- monoclinic F4Hf: DFT (r2SCAN) 11 component of the elastic stiffness tensor in Voigt notation 294 GPa, 12 component of the elastic stiffness tensor in Voigt notation 103 GPa, 13 component of the elastic stiffness tensor in Voigt notation 79.3 GPa, 22 component of the elastic stiffness tensor in Voigt notation 265 GPa, 23 component of the elastic stiffness tensor in Voigt notation 115 GPa, 33 component of the elastic stiffness tensor in Voigt notation 223 GPa
- BO3Y (space group Cmcm): DFT (r2SCAN) bulk modulus B 176 GPa [lab value: BO3Y (monoclinic pseudo-vaterite, C2/c): bulk modulus 164 GPa (high-pressure powder XRD)]
- LaPPd2Pt (space group P4/nmm): DFT (r2SCAN) formation energy per atom -1.07 eV/atom
- C12H16Cs2N12O16Zn (space group C2/m): r²SCAN+rVV10 average volume per atom 10.4 Å³ per atom